Within GGA-PBEsol, Sc<sub>5</sub>AlN<sub>6</sub> [No. 12] (biaxial ε<sub>∥</sub> = -0.5%, (001) plane) is found to have an atomic volume of 10.7 Å^3/atom. Within r²SCAN, ScGa<sub>2</sub>AlO<sub>6</sub> [No. 8] (remark: doubtful: it includes the strain energy of another functional's geometry) is found to have a formation enthalpy of -2.80 eV per atom. Within GGA-PBE, ordered W<sub>0.375</sub>Mo<sub>0.625</sub>N [No. 8] is found to have an atomic volume of 10.2 Å^3/atom. Within rev-vdW-DF2, SnHfO<sub>3</sub> [No. 148] (biaxially strained by -4.5% in the (0001) plane, cell otherwise fixed) is found to have a conduction-band effective mass of 0.99 m_e. Experimentally, BPO4 (I-4) has a volume of 10.38 Å³/atom (diffraction). Within PW91, cristobalite-type boron phosphate is found to have an atomic volume of 10.6 Å^3/atom. Within WC, Y<sub>3</sub>AlN<sub>4</sub> [No. 65] (Imma ordered phase) (remark: doubtful: it includes the strain energy of another functional's geometry) is found to have a relative energy vs. Cmmm ordering of 0.001 meV atom⁻¹. Within GGA-PBE, GeSi5N8 [I-4] (+0.8% biaxial strain in the (001) plane) is found to have a calculated energy gap of 3.50 eV. bismuth thiophosphate (BiPS<sub>4</sub>) [No. 63] was studied in r²SCAN, where its orientationally averaged effective hole mass (harmonic average) equals 1.250 m_e. Within r²SCAN+rVV10, LiCrSi<sub>2</sub>O<sub>6</sub> pyroxene [No. 15] (ferromagnetically ordered) is found to have a magnetic moment of 0.30 μB/atom. ordered Ge<sub>0.625</sub>Si<sub>0.375</sub> [No. 8] ([100] axis strained uniaxially by +4.5%) was studied in Tersoff (force field), where its strain energy E<sub>s</sub> equals 20.52 meV atom⁻¹ and its longitudinal stress in uniaxial tension (+) or compression (−) equals 6.676 GPa. Within GGA-PBEsol, Na<sub>2</sub>ZnGeO<sub>4</sub> [No. 25] is found to have a lowest zone-centre optic mode frequency (negative when imaginary) of -286.3 cm^-1. Within GGA-PBEsol, ordered SnS<sub>0.5</sub>Se<sub>0.5</sub> [No. 123] (remark: doubtful: it includes the strain energy of another functional's geometry) is found to have a relative energy vs. R-3m ordering of 11.20 meV atom⁻¹.